{"compound": "GaPtMg2", "space_group": "No. 194", "method": "r²SCAN", "remark": "metallic, and in good metals electrons carry most of the heat", "B/G ratio": 1.82, "longitudinal wave speed c_L [km/s]": 4.78, "sound velocity v_T (shear mode) [km/s]": 2.69, "v_m [km/s]": 3.00, "Debye temperature T_D [K]": 342, "κ_L,min [W/m-K]": 0.83}
{"compound": "Re2P", "space_group": "No. 62", "method": "r²SCAN", "imaginary part of the interband dielectric function at 3 eV": 23, "imaginary part of the interband dielectric function at 5 eV": 18}
{"compound": "Pb2SBr2", "space_group": "No. 63", "method": "r2SCAN+rVV10", "mean Bader effective charge Q_B of Pb [e]": 1.14, "mean Bader effective charge Q_B of S [e]": -1.00, "mean Bader effective charge Q_B of Br [e]": -0.64}
{"compound": "SrGa2As2", "space_group": "P63/mmc", "method": "HSE", "calculated E_g (direct) [eV]": 0.36, "calculated E_gap with SO coupling [eV]": 0.34, "calculated lowest direct bandgap including spin-orbit interaction [eV]": 0.34}
{"compound": "Al9Ir2Ca", "space_group": "No. 191", "method": "r²SCAN", "DOS(E_F) [per eV per atom]": 0.14}
{"compound": "Pt4LaBaGe4", "space_group": "No. 6", "method": "r²SCAN", "cell volume per atom [Å^3/atom]": 20.2}
{"compound": "AuPdSc2", "space_group": "No. 123", "method": "r²SCAN", "optical dielectric constant (real part, 633 nm)": -3.9, "absorptive part ε_2 of the complex permittivity for 633 nm light": 4.8}
{"compound": "EuVO4", "space_group": "I41/amd", "lab value": "bulk modulus = 119 GPa (powder, high-pressure X-ray diffraction in methanol-ethanol-water)", "method": "r²SCAN", "bulk modulus B_0 [GPa]": 124}